Computed values

Formula, Symmetry, System, Functional, Remark, Result, experimental value
AuCuInPd, No. 47, -, PET-OMat-S (machine-learned potential), -, lowest optical phonon frequency at Γ (imaginary shown as negative) 67.49 cm^-1, -
GaInMo2O8, No. 44, P = 2.5 GPa, WC, -, density of states N(E) averaged over approximately E_F ± 0.4 eV 0.367 states/eV per atom; near-E_F spin polarization 37.03 %; largest single-site spin moment (m_max) 0.999 μB, -
C7H5P, Pc, "+1% uniaxial strain along [010], other dimensions held", HSE06+D3, doubtful: the cell may not be fully relaxed, average electron effective mass 2.17 mₑ, -
rock-salt NSc, No. 225, "+1% biaxial strain in (001), no Poisson relaxation", MACE-MPA-0 (machine-learned potential), -, strain-induced change in total energy 3.284 meV/atom; ⟨σ_∥⟩ (tension positive) 4.432 GPa, -
Tl3AsS3, R3m, -1.6% biaxial strain in the (0001) plane, DFT-PBEsol, -, strain-induced change in total energy 1.580 meV/atom; ⟨σ_∥⟩ (tension positive) -0.608 GPa, -
4H-CGe, -, -, RS-DDH, -, calculated band gap E_g 2.99 eV, -
C16H11BrO, No. 14, P = 1 GPa, rVV10, doubtful, average electron effective mass 7.09 mₑ, -
Re2S3Te5V2, No. 156, -, DFT-HSE06, -, density of states N(E) averaged over approximately E_F ± 0.4 eV 0.295 states/eV per atom; near-E_F spin polarization 45.34 %, -
Mn2Pb2STe3, No. 12, -, DFT-PBEsol, not the ground state, E_f -0.12 eV/atom, -
BiO4Sb, No. 36, -, rSCAN, doubtful: it includes the strain energy of another functional's geometry, E_f -1.54 eV/atom, -
C8H20Cu2I2N4S4, No. 2, P = 2 GPa, M06, -, calculated band gap E_g 3.99 eV, -
Fe3Ru4Si, No. 139, -, DFT-r2SCAN, -, calculated band gap E_g 0.00 eV, -
CoMnSi2Ti, No. 119, -, DFT-PBEsol, -, bulk modulus K 180 GPa, -
FeMn5Pt6, No. 12, -, PBEsol+DMFT, -, highest long-lived on-site d-electron moment in the paramagnetic (PM) phase 3.707 μB; largest unscreened (instantaneous) d-shell local moment 3.845 μB, -
CdGa2N2O4Zn3, No. 1, -, DFT-PBEsol, -, average electron effective mass 0.12 mₑ, -
CrN4TiW2, No. 156, "P3m1 ordered phase, 14% dissimilar pairs", PET-OMat-S (machine-learned potential), -, E_f -0.71 eV/atom, -
Sr3WO6, C2/m, -, WC, doubtful: it includes the strain energy of another functional's geometry, E_f -2.80 eV/atom, -
Ge2SnS3, P-3m1, -, DFT-PBEsol, -, Voigt–Reuss–Hill shear modulus 43.87 GPa; E_VRH 108.3 GPa; elastic stiffness coefficient c11 120.8 GPa; elastic stiffness coefficient c12 28.16 GPa; elastic stiffness coefficient c13 51.29 GPa; elastic stiffness coefficient c33 109.5 GPa, -
C8H18N2O4, No. 12, P = 4 GPa, rVV10, -, mean atomic volume 6.9 A^3/atom, "C8H18N2O4 (C2/m) at ambient pressure: volume = 8.38 Å³/atom (298 K, diffraction)"
PtRh4Si2, No. 166, -, DFT-PBEsol, -, elastic stiffness coefficient c33 235.9 GPa; elastic stiffness coefficient c44 95.48 GPa; Poisson's ratio from the Hill-averaged bulk and shear moduli 0.411; longitudinal wave velocity of the polycrystalline aggregate 5.032 km s⁻¹; polycrystalline transverse sound velocity 1.957 km s⁻¹; Debye temperature derived from elastic moduli 273.5 K, -
Al7PAs6, R3m, -, r2SCAN+rVV10, -, calculated band gap E_g 1.70 eV, -
Cu5Mg2O7, No. 44, -, DFT-PBEsol, -, density of states N(E) averaged over approximately E_F ± 0.4 eV 0.895 states/eV per atom; near-E_F spin polarization -8.73 %; largest single-site spin moment (m_max) 0.197 μB, -
MnSe4Si, No. 12, +0.5% equibiaxial strain in (100), rVV10, -, unit cell dimension a 13.13 Å; b-axis lattice constant 3.570 Å; cell parameter along the c axis 6.288 Å; calculated density 5.107 g/cc; average nearest-neighbor distance 2.502 Å; smallest first-neighbour distance of selenium 2.500 Å, -
CrMnP2, No. 194, same cell size and shape as MnWP2, DFT-HSE06, -, calculated band gap E_g 0.00 eV, -
BBrO3Sn2, No. 150, -, WC, -, calculated smallest direct gap 2.680 eV, -
FeGe2ScTa, No. 12, -, DFT-PBEsol, -, lowest optical phonon frequency at Γ (imaginary shown as negative) 78.88 cm^-1, -
C22H14N2, No. 14, -, r2SCAN+D3(BJ), -, unit cell dimension a 9.444 Å; b-axis lattice constant 5.190 Å; cell parameter along the c axis 15.14 Å; calculated density 1.478 g/cc; average nearest-neighbor distance 1.157 Å; lattice angle β of the conventional cell 112.0 degrees, -
hcp Al, No. 194, -, DFT-PBEsol, -, bulk modulus K 79 GPa, "Al (Fm-3m): bulk modulus = 75 GPa (pure, soft)"
CdMgY6Zn4, No. 123, -, DFT (LDA), -, density of states N(E) averaged over approximately E_F ± 0.4 eV 0.898 states/eV per atom, -
CaNi3Si2, P6/mmm, -2% biaxial strain in the (10-10) plane, DFT-r2SCAN, -, calculated band gap E_g 0.00 eV, -
CrLiO4Rb, No. 173, -, DFT-r2SCAN, -, calculated band gap E_g 3.27 eV, -
AgGaSe2, No. 166, -, DFT-PBEsol, -, density of states N(E) averaged over approximately E_F ± 0.2 eV 0.055 states/eV per atom; elastic stiffness coefficient c11 76.84 GPa; elastic stiffness coefficient c12 30.62 GPa; elastic stiffness coefficient c13 35.11 GPa; elastic stiffness coefficient c33 219.7 GPa; elastic stiffness coefficient c44 0.40 GPa, -